Computed values

We ran PET-OMat-S (machine-learned potential) on Pt2CoFe (P4/mmm) and found that its volume per atom is 14 Å³/atom.

We ran PBEsol on AlLaSiO (P6_3mc) (P = 7.5 GPa) and found that its electron effective mass m* is 0.28 m_0.

When AuRuZr4 (P4/mmm) is calculated with PET-OMat-S (machine-learned potential), the volume per atom is 20 Å³/atom.

We ran r²SCAN on MgZnSe2 (P-6m2) (+3% uniaxial strain along [0001]) and found that its volume per atom is 24 Å³/atom.

We ran MACE-MPA-0 (machine-learned potential) on Zn4FeSc2Ge2 (I4/mmm) and found that its volume per atom is 17 Å³/atom.

We ran r²SCAN on Pd4Lu (I4/m) and found that its N(E) within ~0.2 eV of E_F is 0.405 states/eV per atom, its arithmetic mean of the Voigt and Reuss shear moduli is 46.73 GPa, its VRH Young's modulus is 127.0 GPa, its elastic modulus C11 is 213.7 GPa, its elastic modulus C12 is 112.6 GPa and its elastic modulus C13 is 128.3 GPa.

We ran LDA on Cd2SeTe (P-4m2) (uniaxial strain ε = +1% along [100]) and found that its computed band gap E_g is 0.3 eV.

When Ti3C2O (C2/m) is calculated with r2SCAN+D3(BJ)-ATM, the N(E) within ~0.4 eV of E_F is 0.330 states/eV per atom.

We ran HISS on Sc8AsP3Te4 (R-3m) (at the lattice parameters of Sc8AsP3Se4) and found that its computed band gap E_g is 0.0 eV.

We ran rev-vdW-DF2 on PbSnO3 (C2/m) and found that its median optical transition energy is 5.986 eV and its structural energy difference relative to the Fd-3m form is -83.03 meV atom⁻¹.

We ran r2SCAN+D3(BJ) on ReWS2Se2 (P3m1) and found that its volume per atom is 19 Å³/atom.

We ran PBEsol on Sc2Cu2Se2TeS (P1) (at the lattice parameters of Cu2Al2Se2TeS) (remark: doubtful) and found that its electron effective mass m* is 1.31 m_0.

We ran WC on V3Si4Ge2 (C2) and found that its N(E) within ~0.2 eV of E_F is 0.584 states/eV per atom.

We ran PBEsol on Co6VSi4 (P-6m2) (on the lattice of Co6ZrSi4) and found that its average distance from each atom to its closest neighbor is 2.273 Å and its mean V-site bond distance (CN = 12) is 2.823 Å.

When Au4HfMg3 (P4/mmm) is calculated with BLYP, the E_f is -0.6 eV per atom.

When Ga4RhLaSi2 (P4/mmm) (at the lattice parameters of LaRhAl4Si2) is calculated with HSE06, the bulk modulus B is 106 GPa.

When VInMg2O6 (R3) is calculated with PBEsol+DMFT, the largest long-lived d-shell local moment in the paramagnetic state is 0.094 μB and the largest equal-time local magnetic moment of any d shell is 1.444 μB.

We ran PET-MAD-S 1.6 (machine-learned potential) on AuTa4C2As (P-6m2) ((0001) plane strained biaxially by +0.8%) and found that its strain energy is 1.385 meV atom⁻¹ and its mean biaxial stress (tension positive) is 1.962 GPa.

We ran r²SCAN on Cu2ZnPbSe3Te (Cm) and found that its N(E) within ~0.2 eV of E_F is 0.283 states/eV per atom.

When bcc Sr is calculated with r2SCAN+rVV10, the elastic modulus C44 is 10.83 GPa and the ν_H is 0.321. Experimentally, Sr (fcc, Fm-3m) has a Poisson's ratio of 0.28 (polycrystal).

When Al4Mn3PdY2 (P-4m2) is calculated with r²SCAN, the volumetric mass density is 4.860 g/cc, the average distance from each atom to its closest neighbor is 2.656 Å, the lattice parameter along the a axis is 4.199 Å, the lattice parameter c is 10.79 Å and the d_avg (Al site to first-shell neighbours) is 2.546 Å.

When Co2Pt3Ni2 (I4mm) is calculated with SevenNet-0 (machine-learned potential), the volume per atom is 13 Å³/atom.

When SnSe2 (R-3m) is calculated with HSE06+D3, the volume per atom is 27 Å³/atom. In experiments on SnSe2 (P-3m1), the volume is 25.73 Å³/atom (diffraction).

We ran CHGNet 0.3.0 (machine-learned potential) on OsMnCsO6 (P-31m) and found that its Γ-point frequency of the computational cell's topmost phonon branch is 633.8 cm^-1 and its E − E(P312 ordering) is 191.4 meV atom⁻¹.